Computed values

## KSnSb (P6$_{3}$mc, hexagonal)
rev-vdW-DF2 results
calculated energy gap: 0.3 eV
experimental value: band gap 0.54 eV (powder, diffuse reflectance)

## Sr$_{3}$TaO$_{4}$(PO$_{4}$) (R3m, rhombohedral)
hybrid DFT (HSE06) results
calculated energy gap: 6.4 eV

## EuPdAl$_{4}$ (Cmcm, orthorhombic)
DFT (r2SCAN) results
heat of formation: -0.6 eV per atom

## TaBO4 (I41/amd), temperature: 1200
PET-MAD corrected by r2SCAN, by classical dynamics at 300 K results
linear thermal expansion coefficient at 300 K from molecular dynamics with a DFT-corrected potential: 5.6 ppm/°C

## BaCa$_{2}$ (P$\bar{3}$m1, trigonal)
r2SCAN+rVV10 results
volume: 49 Å3/atom

## AcAgO$_{2}$ (R$\bar{3}$m, rhombohedral)
DFT (r2SCAN) results
heat of formation: -2.3 eV per atom

## LiFeF$_{4}$ (P$\bar{4}$2$_{1}$m, tetragonal)
r2SCAN+U results
max. atomic moment: 4.06 μB
saturation magnetization: 0.00 T
min(E$_{non}$-FM) − E$_{FM}$: -68 meV per magnetic atom

## SrVH$_{2}$O (I4/mcm, tetragonal)
DFT (r2SCAN) results
magnetic moment per atom: 0.0 μB per atom

## SrCaRhH5 (Imm2)
DD-r2SCANH with spin-orbit coupling results
E$_{g}$^dir − E$_{g}$ (DD-r2SCANH): 0.04 eV

## TlCu(SO$_{4}$)$_{2}$ (P$\bar{3}$, trigonal)
DFT (r2SCAN) results
heat of formation: -1.2 eV per atom

## ScMnBe (Imma, orthorhombic)
DFT (r2SCAN) results
calculated energy gap: 0.0 eV

## Mo$_{5}$Te$_{7}$Se$_{3}$ (Cm, monoclinic)
hybrid DFT (HSE06) results
calculated min. direct gap: 1.51 eV

## AgCuF$_{3}$ (C2/c, monoclinic)
DFT (r2SCAN) results
max. atomic moment: 0.74 μB
saturation magnetization: 0.00 T
min(E$_{non}$-FM) − E$_{FM}$: -27 meV per magnetic atom

## Dy3ScS6 (R3)
hybrid DFT (HSE06) results
remark: 4f levels left out
calculated min. direct gap: 3.39 eV

## rhombohedral PrAlO$_{3}$
DFT-PBE results
heat of formation: -3.2 eV per atom

## TaNi$_{3}$Al$_{2}$ (P$\bar{3}$m1, trigonal)
DFT (r2SCAN) results
calculated energy gap: 0.0 eV